DFT results

## WSiC2 [P3m1], (0001) plane strained biaxially by -1%
PET-OMat-S (machine-learned potential) results
volume: 11.5 Å³ per atom

## ordered Sr0.5Ca0.5RuO3 [I-42m]
PET-OMat-S (machine-learned potential) results
volume: 12.1 Å³ per atom

## InYN2 [P4/nmm], (001) plane strained biaxially by +0.75%
DFT (PBEsol) results
volume: 13.6 Å³ per atom

## Pt3Ta [Pmmn]
EAM (force field) results
volume: 16.1 Å³ per atom
lab value: volume = 15.39 Å³/atom (diffraction)

## ordered Si2.5Ge0.5N4 [Pm], uniaxial [100] strain of +1.5%
GFN1-xTB (tight binding) results
volume: 11.6 Å³ per atom

## Cd5S2SeTe2 [R3m], -0.75% uniaxial strain along [0001]
r2SCAN meta-GGA results
volume: 29.7 Å³ per atom

## GaIn2Sb3 [Imm2]
PET-OMat-S (machine-learned potential) results
volume: 34.3 Å³ per atom

## ordered CdS0.5Se0.5 [Cm]
PET-MAD-S 1.6 (machine-learned potential) results
volume: 27.0 Å³ per atom

## Al2GaIn4P7 [R3m], under 0.5 GPa
DFT (PBE) results
volume: 24.2 Å³ per atom

## ZrPbO3 [Amm2], (100) plane strained biaxially by -3%
DFT (PBEsol) results
volume: 13.9 Å³ per atom
lab value: unstrained ZrPbO3 (Amm2): volume = 14.36 Å³/atom (diffraction)

## Pd6ZnBBi [P-6]
r2SCAN meta-GGA results
volume: 15.1 Å³ per atom

## Pt4SiGe [P-6m2]
MACE-MPA-0 (machine-learned potential) results
volume: 15.3 Å³ per atom